DFT results

Q: What does DFT (PBE) give for a (0001)-oriented slab of Pt$_2$Ni intermetallic (thickness ≈ 13 Å, indexed as {111} in the underlying cubic cell, Rh substituted for the outermost Pt) (remark: doubtful)?
A: The magnetic moment is 0.68 μB/atom.

Measurements on InN (P63mc) find a band gap of 0.7 eV (photoluminescence).
Q: What does HSE06+D3(BJ) give for the indium nitride InN?
A: The theoretical energy band gap is 0.59 eV.

Task: estimate the PBE0 result for Sb$_\text{Mo}$ (site 1 of 3) in WMo$_3$S$_5$Se$_3$ (Cm) (1/6 substitution).
Answer: M$_{tot}$ per cell 1 μ_B and highest spin moment of any atom 0.357 μ_B

Task: estimate the r2SCAN meta-GGA result for the (001) face of B19 TiPt (Pmma) (19.3 Å slab).
Answer: density of electronic states g(E) within roughly 0.2 eV on either side of the Fermi level 0.869 states/eV per atom

Q: What does DFT (PBE) give for the (11$\bar{2}$0) face of SnGeSi (P3m1) (hydrogen-terminated film, 8.3 Å thick)?
A: The VBM depth below vacuum is 4.51 eV.

As measured, Cr (Im-3m) has a work function of 4.5 eV (approximate).
Task: estimate the DFT (PBEsol) result for the (110) face of bcc Cr (6.0 Å slab) (remark: doubtful).
Answer: work function φ 4.99 eV

Q: What does DFT (PBEsol) give for the (100) face of palladium nickel germanide PdNiGe$_2$ (Pmn2$_1$) (5.3 Å slab)?
A: The specific surface energy is 1.42 J/m².

Task: estimate the Stillinger-Weber (force field) result for ordered CdS$_{0.5}$Se$_{0.5}$ (P3m1).
Answer: bulk modulus B$_0$ 57 GPa

Task: estimate the r2SCAN+D3(BJ)-ATM result for the (11$\bar{2}$0) face of KCaCO$_3$F (P$\bar{6}$m2) (10.3 Å slab).
Answer: E$_{vac}$ − E$_{CBM}$ 1.29 eV

Q: What does DFT-LDA give for C54 TiSi$_2$ (Fddd)?
A: The density of electronic states g(E) within roughly 0.2 eV on either side of the Fermi level is 0.376 states/eV per atom.

Task: estimate the PET-OMAD-S+D3(BJ) (machine-learned potential) result for ordered AlAs$_{0.25}$Sb$_{0.75}$ (P$\bar{4}$3m).
Answer: enthalpy of formation -0.10 eV atom⁻¹

Q: What does r2SCAN+rVV10 give for the (100) surface of Ru3Ga (I4/mmm) (7.4 Å film)?
A: The density of electronic states g(E) within roughly 0.2 eV on either side of the Fermi level is 1.359 states/eV per atom.

Q: What does DFT (PBE) give for the (100) face of titanium vanadium oxide TiVO$_4$ (I$\bar{4}$m2) (3.7 Å slab)?
A: The magnetic moment is 0.12 μB/atom.

Task: estimate the DFT (PBEsol) result for Ti$_2$RuAl$_3$ intermetallic (I$\bar{4}$m2).
Answer: density of electronic states g(E) within roughly 0.4 eV on either side of the Fermi level 0.544 states/eV per atom

Q: What does vdW-DF-cx give for H$_\text{i}^{×}$ in alpha-TiNBr (24-atom supercell, referenced to the pure elements) (remark: doubtful: it includes the strain energy of another functional's geometry)?
A: The defect formation enthalpy ΔH$_f$ is 0.37 eV.

Q: What does MACE-MPA-0 (machine-learned potential) give for Ge$_\text{P}$ in ordered AlP$_{0.25}$Sb$_{0.75}$ (Pmm2) (+2% (001) epitaxial strain, dopant fraction 1/4)?
A: The ΔE$_{sub}$ is 1.18 eV.

Task: estimate the rev-vdW-DF2 result for Sc$_2$SeTe$_2$ (R$\bar{3}$m).
Answer: density of electronic states g(E) within roughly 0.2 eV on either side of the Fermi level 0.076 states/eV per atom

Task: estimate the revTPSS result for a neutral Ge-on-Se antisite (site 7 of 7) in GeBi3SbSe7 (P3m1) (36-atom cell, from the pure elements) (remark: doubtful: it includes the strain energy of another functional's geometry).
Answer: defect formation enthalpy ΔH$_f$ 2.18 eV

Q: What does DFT (PBEsol) give for the (11$\bar{2}$0) face of PdNi intermetallic (R$\bar{3}$m) (6.6 Å slab)?
A: The work function φ is 4.63 eV.

Task: estimate the PET-OMat-S (machine-learned potential) result for V$_\text{In}^{×}$ (site 1 of 2) in ordered In$_{0.4}$Ga$_{0.6}$Sb (P1) (30-atom supercell, referenced to the pure elements).
Answer: defect formation enthalpy ΔH$_f$ 1.81 eV

Task: estimate the DFT (PBEsol) result for the (010) face of iron cobalt boride FeCoB (Ima2) (7.5 Å slab).
Answer: magnetic moment 1.03 μB/atom

Task: estimate the r2SCAN meta-GGA result for S$_\text{i}^{×}$ in sodium yttrium sulfide NaYS$_2$ (R$\bar{3}$m) (28-atom supercell, referenced to the pure elements).
Answer: defect formation enthalpy ΔH$_f$ 1.68 eV

Experimentally, bulk Si3N4 (amorphous) has a band gap of 5.0 eV (approximate value).
Task: estimate the DFT-LDA result for the (0001) face of beta-Si$_3$N$_4$ (5.8 Å slab).
Answer: theoretical energy band gap 2.30 eV

Q: What does PET-OMAD-S (machine-learned potential) give for MgCdAl4S8 (F-43m)?
A: The ν (Hill average) is 0.338, the polycrystalline P-wave velocity is 6.228 km s⁻¹, the speed of sound (shear waves, polycrystal) is 3.081 km s⁻¹ and the Debye temperature from elastic constants is 386.1 K.

Q: What does PBE+rVV10L give for the (010) face of ordered W$_{0.5}$Mo$_{0.5}$ (Cmmm) (9.0 Å slab) (remark: doubtful)?
A: The density of electronic states g(E) within roughly 0.2 eV on either side of the Fermi level is 0.951 states/eV per atom.

Q: What does DFT (PBEsol) give for the (11$\bar{2}$0) face of B$_2$NP (P3m1) (5.8 Å slab)?
A: The specific surface energy is -0.18 J/m².

Q: What does r2SCAN+rVV10 give for the (11-20) surface of In3Al2As5 (R3m) (8.4 Å film) (remark: doubtful: it includes the strain energy of another functional's geometry)?
A: The specific surface energy is 0.73 J/m².

Task: estimate the DFT (PBE) result for the (110) face of Heusler TiFe$_2$Sn (Fm$\bar{3}$m) (4.2 Å slab) (remark: doubtful: it includes the strain energy of another functional's geometry).
Answer: specific surface energy 1.84 J/m²

Task: estimate the DFT-LDA result for V$_\text{Y}^{×}$ in Pt$_2$Y intermetallic (Fd$\bar{3}$m) (24-atom simulation cell) (remark: doubtful).
Answer: density of electronic states g(E) within roughly 0.4 eV on either side of the Fermi level 0.630 states/eV per atom

Measurements on C (graphene, P63/mmc) find a work function of 4.39 eV (monolayer, threshold X-PEEM).
Task: estimate the rVV10 result for a sheet of graphite (C) (P63/mmc) (3 layers).
Answer: work function φ 4.33 eV

Task: estimate the DFT-LDA result for a sheet of SnGeSb4Se4Te4 (Cm) (2 layers) (remark: doubtful).
Answer: work function φ 5.03 eV

Q: What does DFT (PBE) give for Bi$_\text{Si}$ in SiC (I$\bar{4}$m2) (+0.5% (001) epitaxial strain, dopant fraction 1/16)?
A: The a is 3.112 angstrom, the unit-cell edge length c is 4.466 angstrom, the average nearest-neighbor distance at the 4-coordinate dopant site is 2.172 angstrom and the change in average atomic volume is 2.325 %.